Calculated properties

Q: What does PBE give for a sheet of HfTiS4 (P2/m) (2 layers)?
A: The calculated minimum direct energy gap is 0.333 eV.

Task: estimate the PBE0@PBE result for the (11-20) LiCaAlF6 surface (#149) (10.0 Å film).
Answer: calculated minimum direct energy gap 9.249 eV
In experiments on bulk LiCaAlF6 (Li2ZrF6 type, P-31c), the band gap is 12.65 eV.

Task: estimate the PBEsol result for the (010) surface of Al5PAs3Sb (Imm2) (4.1 Å film).
Answer: calculated minimum direct energy gap 1.365 eV

Task: estimate the PBE result for the (11-20) AlGaN2 surface (#156) (4.7 Å film).
Answer: calculated minimum direct energy gap 1.668 eV

Task: estimate the LDA result for the (001) Pb2SeTe surface (#2) (14.5 Å film).
Answer: calculated minimum direct energy gap 0.561 eV
Experimentally, bulk PbSe0.5Te0.5 (alloy, Fm-3m) has a band gap of 0.3 eV (300 K, optical gap).

Task: estimate the HSEsol result for a sheet of Si3H (P-3m1) (2 layers).
Answer: calculated minimum direct energy gap 2.064 eV

Q: What does r2SCAN give for the (110) Pb2SSe surface (#99) (18.4 Å film)?
A: The calculated minimum direct energy gap is 1.343 eV.
As measured, bulk PbS0.5Se0.5 (alloy, Fm-3m) has a band gap of 0.33 eV (300 K).

Q: What does HSE06@PBE give for zinc blende BP?
A: The calculated minimum direct energy gap is 4.321 eV.
When BP (F-43m) is measured, the smallest direct gap is 4.25 eV (film, photo- and electroreflectance).

Q: What does HSE06@PBE give for InGaN2 (#8)?
A: The calculated minimum direct energy gap is 1.517 eV.
As measured, In0.5Ga0.5N (alloy, wurtzite, P63mc) has a band gap of 1.75 eV (film, 295 K, optical absorption).

Task: estimate the HSE06@PBE result for the (001) surface of NaH (Fm-3m) (16.8 Å film).
Answer: calculated minimum direct energy gap 4.722 eV

Q: What does optB86b-vdW give for the (100) α-cristobalite SiO2 surface (7.6 Å film)?
A: The calculated minimum direct energy gap is 5.454 eV.
As measured, bulk SiO2 (P42/mnm) has an optical gap of 8.75 eV (single crystal, 290 K, optical absorption threshold).

Q: What does PBEsol give for a film with its surfaces parallel to the (001) planes of HfO2 (about 8 Å thick)?
A: The calculated minimum direct energy gap is 3.224 eV.

Q: What does HSE06@PBE give for the (11-20) wurtzite InP surface (4.2 Å film)?
A: The calculated minimum direct energy gap is 2.696 eV.
When InP (P63mc) is measured, the band gap is 1.42 eV (nanostructure, 300 K, photoluminescence).

Task: estimate the HSE06@PBE result for an atomically thin sheet of δ-GaSe (#186) (1 layer).
Answer: calculated minimum direct energy gap 2.954 eV
As measured, GaSe (P63mc) has a band gap of 3.5 eV (film, 1 layer, 77 K, scanning tunnelling spectroscopy).

Q: What does HSE06 give for In3PAsSb (#44)?
A: The calculated minimum direct energy gap is 0.432 eV.

Task: estimate the PBE+D3 result for InGaMgO4 (R3m).
Answer: calculated minimum direct energy gap 2.468 eV